Experiment gives TiRu2Si (Fm-3m) a = 5.96 Å (L2_1, powder, XRD Rietveld refinement). When Heusler TiRu₂Si is calculated with DFT-PBEsol, the unit-cell parameter a is 5.937 Å.
In experiments on Be2C (Fm-3m), a = 4.342 Å (fluorite type). When beryllium carbide [Fm3̄m] is calculated with B3LYP, the unit-cell parameter a is 4.318 Å.
Experimentally, Os2RbO6 (Fd-3m) has a = 10.114 Å (300 K, diffraction). When Os₂RbO₆ β-pyrochlore is calculated with DFT-PBE, the unit-cell parameter a is 10.207 Å.
Experiment gives Zn2SiO4 (R-3) a = 13.92, c = 9.33 Å (R-3). When Zn2SiO4 [R-3] is calculated with DFT-PBEsol, the unit-cell parameter a is 13.959 Å and the unit-cell edge length c is 9.280 Å.
Measurements on Ta2Mn3O8 (I41/a) find a = 11.213, c = 9.772 Å (tetragonal anion-deficient fluorite-related, single crystal, 100 K, single-crystal XRD). When Ta₂Mn₃O₈ [I4₁/a] is calculated with revPBE+D3 (remark: D3 may have made this false), the unit-cell parameter a is 11.229 Å and the unit-cell edge length c is 9.788 Å.
Measurements on BaCuSF (P4/nmm) find a = 4.123, c = 9.033 Å. When BaCuSF [P4/nmm] is calculated with vdW-DF-cx, the unit-cell parameter a is 4.060 Å and the unit-cell edge length c is 8.949 Å.
When YAl3 (P63/mmc) is measured, a = 6.276, c = 4.582 Å. We ran revTPSS on D019 YAl3 [P63/mmc] and found that its unit-cell parameter a is 6.257 Å and its unit-cell edge length c is 4.555 Å.
Experiment gives PbTiO3 (P4mm) a = 3.902, c = 4.147 Å (tetragonal). When tetragonal lead titanate [P4mm] is calculated with r2SCAN0, the unit-cell parameter a is 3.818 Å and the unit-cell edge length c is 4.475 Å.
Measurements on GdPt2 (Fd-3m) find a = 7.634 Å (diffraction). When GdPt2 [Fd-3m] is calculated with PBE+D3, the unit-cell parameter a is 7.634 Å.
We ran revTPSS on Co₃Nb [P6₃mc] and found that its unit-cell parameter a is 4.650 Å and its unit-cell edge length c is 15.312 Å.
We ran DFT-r2SCAN on AsSeI [P2₁/c] and found that its unit-cell parameter a is 9.276 Å, its cell length b is 4.240 Å, its unit-cell edge length c is 13.483 Å and its angle β between lattice vectors a and c is 132.20 deg.
Experiment gives FePt (P4/mmm) a = 2.722, c = 3.7 Å. We ran r2SCAN+D4 on L10 FePt [P4/mmm] and found that its unit-cell parameter a is 2.725 Å and its unit-cell edge length c is 3.716 Å.